How well do first-principles methods describe CeScSi (I4/mmm)?

Lattice constant a
- calculated, PBEsol: 4.172 Å
- lab: 4.3 Å (single crystal, single-crystal X-ray photographs)
- lab: 4.295 Å (diffraction)

Volume
- calculated, PBE: 23.82 Å³/atom
- calculated, SevenNet-0 (machine-learned potential): 23.77 Å³/atom
- calculated, MACE-MPA-0 (machine-learned potential): 23.49 Å³/atom
- calculated, r2SCAN+rVV10: 24.44 Å³/atom
- calculated, r²SCAN: 24.74 Å³/atom
- calculated, PBEsol: 22.59 Å³/atom
- lab: 24.26 Å³/atom (diffraction)

Lattice constant c
- calculated, PBEsol: 15.57 Å
- lab: 15.8 Å (single crystal, single-crystal X-ray photographs)
- lab: 15.881 Å (300 K, neutron powder diffraction)
- lab: 15.78 Å (diffraction)